Computed values

According to r²SCAN, NaFe2O2N (P21) has a net magnetic moment μ of 0.0 μB per atom. As measured, VS (hexagonal, P63/mmc) has a density of 4.89 g/cm³ (theoretical density). According to r²SCAN, vanadium monosulfide (Cmcm) has a mass density of 4.38 g/cm³, a formation energy ΔE_cp relative to the most competing phases of -96 meV/atom and a cohesive energy E_c of 5.13 eV atom⁻¹. According to r²SCAN+rVV10, Ba2Sn (Pnma) has a modulus of elasticity in shear of 12 GPa and a Young's modulus of elasticity of 29 GPa. At the r²SCAN level, ThScSb (I4/mmm) shows a modulus of elasticity in shear of 34.4 GPa. According to r²SCAN, GeNb3S6 (P63/mcm) has a formation energy per atom of -1.1 eV atom⁻¹. According to r²SCAN, BaAuAlSi2 (Imm2) has a mass density of 6.54 g/cm³, a formation energy ΔE_cp relative to the most competing phases of 99 meV/atom and a DOS at E_F of 0.28 per eV per atom. At the r²SCAN level, MnCrS2 (P2) shows a maximum local magnetic moment of 4.22 μ_B, a μ_0M of 0.27 T, a spin polarization ratio at the Fermi energy (absolute value) of 100 % and an energy change from FM to the most stable non-FM ordering of -154 meV per magnetic atom. According to r²SCAN, CsNi3Sn5 (P4mm) has a mass density of 6.30 g/cm³, a formation energy ΔE_cp relative to the most competing phases of 268 meV/atom, a cohesive energy E_c of 3.41 eV atom⁻¹ and a DOS at E_F of 0.33 per eV per atom. According to HSEsol, NaLuSe2 (R-3m) has a calculated E_g (direct) of 3.85 eV, a mass density of 6.13 g/cm³ and a formation energy ΔE_cp relative to the most competing phases of -147 meV/atom. At the PBEsol level, Mg9Ni4Al2O16 (P4/mmm) shows a formation energy per atom of -2.3 eV atom⁻¹. At the PBE level, NaPdZr2F11 (C2/m) shows a mass density of 3.70 g/cm³, a formation energy ΔE_cp relative to the most competing phases of -17 meV/atom and a cohesive energy E_c of 5.10 eV atom⁻¹. At the r²SCAN+rVV10 level, RaMn2Bi2 (I4/mmm) shows an average volume per atom of 30 Å³ per atom. According to r²SCAN+U, MnAs2O4 (P42/mbc) has a maximum local magnetic moment of 4.17 μ_B, a μ_0M of 0.00 T and an energy change from FM to the most stable non-FM ordering of -52 meV per magnetic atom. According to r²SCAN, LuOsB4 (Cmmm) (no spin) has a mass density of 11.43 g/cm³, a cohesive energy E_c of 6.83 eV atom⁻¹ and a DOS at E_F of 0.16 per eV per atom. According to r²SCAN, MoMnP (P-62m) has a maximum local magnetic moment of 2.52 μ_B, a μ_0M of 0.00 T, a spin polarization ratio at the Fermi energy (absolute value) of 0.0 % and an energy change from FM to the most stable non-FM ordering of -112 meV per magnetic atom. Measurements on Li2Si2O5 (Ccc2) find a Young's modulus of 122 GPa (polycrystal, 295 K, ultrasonic resonance). Measurements on Li2Si2O5 (amorphous) find a shear modulus of 30 GPa. According to r²SCAN, lithium disilicate (Ccc2) has a modulus of elasticity in shear of 52 GPa and a Young's modulus of elasticity of 130 GPa. According to r²SCAN, YRu3Ga2 (P6/mmm) has a net magnetic moment μ of 0.4 μB per atom. At the optB86b-vdW level, Pb3IF5 (Amm2) shows a net magnetic moment μ of 0.0 μB per atom. According to r²SCAN+rVV10, zinc phosphorus triselenide (P-31m) has a mass density of 4.84 g/cm³, a formation energy ΔE_cp relative to the most competing phases of -12 meV/atom and a cohesive energy E_c of 3.05 eV atom⁻¹. According to r²SCAN, Hf2N2S (P-3m1) has a B_0 of 178 GPa. At the PBE level, CsBi2CuS4 (Cmc21) shows a net magnetic moment μ of 0.0 μB per atom. According to r²SCAN+U, VWO4 (P-1) has a net magnetic moment μ of 0.0 μB per atom. According to r²SCAN, Lu3Co2In4 (P-6) has a net magnetic moment μ of 0.0 μB per atom. According to PBE, potassium tetraselenoantimonate (Cmc21) has a net magnetic moment μ of 0.0 μB per atom. According to HSE06, Cs4Ag2Te3 (C2/c) has a calculated VBM–CBM gap of 2.7 eV. Measurements on Mn2O3 (phase not stated) find a bulk modulus of 169.1 GPa. At the r²SCAN level, manganese(III) oxide (Pmma) shows a B_0 of 190 GPa. According to r²SCAN, Cu5As2 (Ibam) has a net magnetic moment μ of 0.0 μB per atom. According to PBEsol, Rb2VRh3As4 (Cmme) has a formation energy per atom of -0.5 eV atom⁻¹. According to HSE06, YbLu2F8 (Cm) has a calculated VBM–CBM gap of 3.2 eV. According to r²SCAN+rVV10, Ca3U2Cl12 (P-3) has a formation energy per atom of -2.6 eV atom⁻¹. At the r²SCAN+rVV10 level, KAsTeO6 (P312) shows a formation energy per atom of -1.5 eV atom⁻¹. According to r²SCAN, LiMnZnSb2 (I212121) has a formation energy per atom of -0.2 eV atom⁻¹.